Computed values

| Compound | Symmetry | System | experiment | Functional | Remark | Result |
|---|---|---|---|---|---|---|
| zinc-blende beryllium monosulfide | - | (110)-oriented surface, 10.3 Å thick film | - | GGA-PBE | - | IP 6.51 eV |
| hexagonal BaAl<sub>2</sub>P<sub>2</sub> | P6<sub>3</sub>/mmc | - | - | GGA-PBE | doubtful | DOS within ~0.2 eV of E<sub>F</sub> 0.069 states/eV per atom |
| ZrSn2GeO8 | I-4 | neutral O vacancy (next to 2 Sn and 1 Zr), 24-atom cell | - | GGA-PBE | - | average nearest-neighbor outward relaxation at the defect site -0.032 Å; maximum host-atom displacement Δr<sub>max</sub> 0.452 Å |
| orthorhombic magnesium telluride | Cmc2<sub>1</sub> | Bi-for-Te substitution, biaxial ε<sub>∥</sub> = +1.5% on (10-10), doping level 1/16 | undoped MgTe (F-43m): band gap 3.6 eV | MS2 | - | calculated width of the largest electronic gap close to E<sub>F</sub> 1.917 eV; calculated energy gap between occupied and unoccupied states 0.430 eV |
| BaSrTi2O6 | Amm2 | F substituting for O (site 2 of 4), 16.7% F | - | r²SCAN | - | a-axis lattice constant 3.950 Å; cell parameter along the b axis 8.115 Å; lattice parameter c 7.929 Å; mean distance between the dopant and its 2 nearest neighbours 2.150 Å; relative change in volume per atom 2.086 % |
| trigonal elemental sulfur | P3<sub>1</sub>21 | - | - | DFT-LDA | doubtful: it relaxed to a cell whose proportions differ from the given one's by over 8% | m<sub>e</sub>* 1.02 m0 |
| delafossite PdCoO<sub>2</sub> | - | - | - | GGA-PBE | doubtful | DOS within ~0.2 eV of E<sub>F</sub> 0.203 states/eV per atom |
| wurtzite CdS | P63mc | neutral F interstitial, 36-atom cell, Cd-rich | - | revPBE+D3(BJ) | doubtful: it includes the strain energy of another functional's geometry | ΔE<sub>f</sub> -1.13 eV |